Calculated properties

When Sn3Ge4Te7 (C2/m) is calculated with DFT (r2SCAN), the length of lattice vector a is 18.93 Å, the b-axis lattice constant is 4.337 Å, the cell parameter along the c axis is 10.67 Å, the ρ<sub>calc</sub> is 6.301 g/cc, the mean nearest-neighbour distance is 3.012 Å and the β (conventional cell) is 112.1 °. We ran DFT-PBEsol on L12 Pt3Ga (Pm-3m) (+1.5% uniaxial strain along [111]) and found that its length of lattice vector a is 3.898 Å, its ρ<sub>calc</sub> is 18.37 g/cc, its mean nearest-neighbour distance is 2.738 Å, its minimum first-shell distance around Ga is 2.738 Å, its largest Ga–ligand distance in the first coordination shell is 2.774 Å and its average lateral strain is -0.428 %. Experimentally, unstrained Pt3Ga (L1_2, Pm-3m) has a = 3.893 Å. When μ-Nb<sub>7</sub>Co<sub>6</sub> (+4.5% biaxial strain parallel to (0001)) is calculated with DFT-PBE, the length of lattice vector a is 5.195 Å, the cell parameter along the c axis is 25.18 Å, the ρ<sub>calc</sub> is 8.497 g/cc, the mean nearest-neighbour distance is 2.556 Å, the minimum first-shell distance around Co is 2.509 Å and the largest Co–ligand distance in the first coordination shell is 3.098 Å. We ran DFT-PBEsol on InGa2As3 (P3m1) (at 1.5 GPa) and found that its length of lattice vector a is 4.073 Å, its cell parameter along the c axis is 10.02 Å, its ρ<sub>calc</sub> is 5.527 g/cc, its mean nearest-neighbour distance is 2.461 Å and its mean As-site bond distance (CN = 4) is 2.499 Å. We ran DFT (r2SCAN) on ordered W<sub>0.5</sub>Mo<sub>0.5</sub>N (Pmm2, #25) (uniaxially strained by +0.75% along [100]) and found that its length of lattice vector a is 2.882 Å, its b-axis lattice constant is 2.864 Å, its cell parameter along the c axis is 4.961 Å, its ρ<sub>calc</sub> is 12.48 g/cc, its mean nearest-neighbour distance is 2.172 Å and its minimum first-shell distance around Mo is 2.188 Å. When Ce3TaO6Cl3 (P63/m) (+1.6% biaxial strain in the (0001) plane) is calculated with DFT-PBEsol, the length of lattice vector a is 9.308 Å, the cell parameter along the c axis is 5.300 Å, the ρ<sub>calc</sub> is 6.712 g/cc, the mean nearest-neighbour distance is 2.299 Å, the minimum first-shell distance around Ce is 2.312 Å and the largest Ce–ligand distance in the first coordination shell is 2.615 Å. As measured, unstrained Ce3TaO6Cl3 (P63/m) has a = 9.317, c = 5.356 Å (diffraction). When W<sub>2</sub>NbCrN<sub>4</sub> (P3m1, #156) is calculated with DFT (r2SCAN), the length of lattice vector a is 2.840 Å, the cell parameter along the c axis is 22.45 Å, the ρ<sub>calc</sub> is 12.04 g/cc, the mean nearest-neighbour distance is 2.130 Å, the minimum first-shell distance around Cr is 2.055 Å and the largest Cr–ligand distance in the first coordination shell is 2.102 Å. When ordered Ge<sub>0.25</sub>Si<sub>0.75</sub>O<sub>2</sub> (C2/m, #12) (-0.5% biaxial strain parallel to (001)) is calculated with DFT-PBEsol, the length of lattice vector a is 8.450 Å, the b-axis lattice constant is 5.440 Å, the cell parameter along the c axis is 4.280 Å, the ρ<sub>calc</sub> is 4.809 g/cc, the mean nearest-neighbour distance is 1.773 Å and the minimum first-shell distance around O is 1.758 Å. We ran DFT-PBE on V<sub>2</sub>NbMoO<sub>8</sub> (Cmmm, #65) and found that its length of lattice vector a is 6.631 Å, its b-axis lattice constant is 6.763 Å, its cell parameter along the c axis is 5.819 Å, its ρ<sub>calc</sub> is 5.329 g/cc and its mean nearest-neighbour distance is 1.970 Å. We ran DFT-PBEsol on Co3Pd (P-3m1) (+1.5% uniaxial strain along [0001]) and found that its length of lattice vector a is 2.551 Å, its cell parameter along the c axis is 33.17 Å, its ρ<sub>calc</sub> is 10.06 g/cc, its mean nearest-neighbour distance is 2.480 Å, its minimum first-shell distance around Co is 2.427 Å and its largest Co–ligand distance in the first coordination shell is 2.646 Å. We ran DFT-PBE on Nb3VC2 (P3m1) and found that its length of lattice vector a is 3.092 Å, its cell parameter along the c axis is 9.717 Å, its ρ<sub>calc</sub> is 7.301 g/cc, its mean nearest-neighbour distance is 2.149 Å, its minimum first-shell distance around V is 2.074 Å and its largest V–ligand distance in the first coordination shell is 2.074 Å. We ran DFT-PBE on CdHg<sub>5</sub>S<sub>6</sub> (Pm, #6) (-0.75% biaxial strain parallel to (001)) and found that its length of lattice vector a is 7.266 Å, its b-axis lattice constant is 4.201 Å, its cell parameter along the c axis is 10.42 Å, its ρ<sub>calc</sub> is 6.826 g/cc, its mean nearest-neighbour distance is 2.578 Å and its minimum first-shell distance around Hg is 2.583 Å. We ran DFT-PBEsol on SnGeSiN4 (Pm) (+1% uniaxial strain along [100]) and found that its length of lattice vector a is 8.027 Å, its b-axis lattice constant is 3.122 Å, its cell parameter along the c axis is 8.084 Å, its ρ<sub>calc</sub> is 5.110 g/cc, its mean nearest-neighbour distance is 1.830 Å and its minimum first-shell distance around Ge is 1.811 Å. When NbMo<sub>3</sub>S<sub>8</sub> (P-6m2, #187) is calculated with PBE+D3(BJ), the length of lattice vector a is 3.186 Å, the cell parameter along the c axis is 23.97 Å, the ρ<sub>calc</sub> is 5.023 g/cc and the mean nearest-neighbour distance is 2.415 Å. When alpha-stannous oxide (P4/nmm, #129) (-1.5% biaxial strain parallel to (001)) is calculated with PBE+D3(BJ), the length of lattice vector a is 3.780 Å, the cell parameter along the c axis is 4.800 Å, the ρ<sub>calc</sub> is 6.523 g/cc, the mean nearest-neighbour distance is 2.227 Å, the minimum first-shell distance around Sn is 2.227 Å and the largest Sn–ligand distance in the first coordination shell is 2.227 Å. In experiments on unstrained SnO (litharge type (B10), P4/nmm), a = 3.802, c = 4.836 Å (299 K). In experiments on unstrained SnO (tetragonal, P4/nmm), the density is 6.446 g/cm³ (273 K). We ran DFT-PBE on Ge3SSeTe (Cm, No. 8) and found that its length of lattice vector a is 17.67 Å, its b-axis lattice constant is 4.010 Å, its cell parameter along the c axis is 4.278 Å, its ρ<sub>calc</sub> is 5.058 g/cc, its mean nearest-neighbour distance is 2.614 Å and its β (conventional cell) is 98.60 °.